{"formula": "FeZn₃", "sg": "P6₃/mmc, no. 194", "xc": "r2SCAN meta-GGA", "volume [Å³/atom]": 13.2}
{"formula": "MnGeO3", "sg": "Im-3", "xc": "r2SCAN meta-GGA", "volume [Å³/atom]": 9.8, "lab value": "MnGeO3 (Pbca): volume = 12.20 Å³/atom (diffraction)"}
{"formula": "AcCuOSe", "sg": "P4/nmm, no. 129", "xc": "r2SCANh", "volume [Å³/atom]": 19.4}
{"formula": "DyNbO4", "sg": "I41/a", "xc": "r2SCAN meta-GGA", "volume [Å³/atom]": 12.3}